Computed values

At the PET-OMAD-S (machine-learned potential) level, B4 C4 Sr1 Zr1 (P4/m, #83) shows a volume of 10 Å³/atom.
According to LDA, Ge1 Mo1 Si3 W1 (P4mm, #99) ((001)-plane biaxial strain: +1%) has a volume of 14 Å³/atom.
According to PBEsol, BaPbZr2O6 (Pmm2) (+1.6% uniaxial strain along [001]) has a mean electron mass of 0.68 m_e.
At the PBE level, Mn2AsCl (P4mm) (+2.4% biaxial strain in the (001) plane) shows a largest spin moment on one atom of 4.161 μB.
According to revPBE, rutile (titanium dioxide) (+3% axial strain in the [001] direction) has a volume of 11 Å³/atom. In the lab, unstrained TiO2 (P42/mnm) shows a volume of 10.38 Å³/atom (diffraction).
At the PBEsol level, a two-dimensional crystal of vanadium ditelluride (remark: doubtful) shows a net moment of 0.2 μB/atom.
According to PBE+D3(BJ), bismuth telluride (R-3m, #166) (biaxially strained by +2% in the (0001) plane, cell otherwise fixed) has a theoretical band gap of 0.2 eV. In the lab, unstrained Bi2Te3 (tetradymite-type, R-3m) shows a band gap of 0.13 eV (300 K).
According to PBEsol, La1 Lu1 Ru6 Si4 (P6/mmm, #191) ((0001)-plane biaxial strain: -1%) (remark: doubtful) has an energy relative to the unstrained cell of 3.358 meV/atom.
According to LDA, C2 Sc1 Tl1 Zn1 (P-4m2, #115) (at 20 GPa) (remark: doubtful) has a density of states within about 0.2 eV of the Fermi level of 0.073 states/eV per atom.
At the PBEsol level, O2-type LCO ((0001)-plane biaxial strain: -2.25%) shows a lowest optical phonon at the zone centre (negative if imaginary) of 75.49 cm⁻¹.
According to LDA, MgZnF4 (Cmmm) (+1.5% shear strain between [010] and [001]) has an energy relative to the unstrained cell of 0.335 meV/atom and a shear stress of 0.653 GPa.
According to PBEsol, ilmenite-type lithium niobate ((10-10)-plane biaxial strain: +2.4%) (remark: doubtful) has a mean electron mass of 1.83 m_e.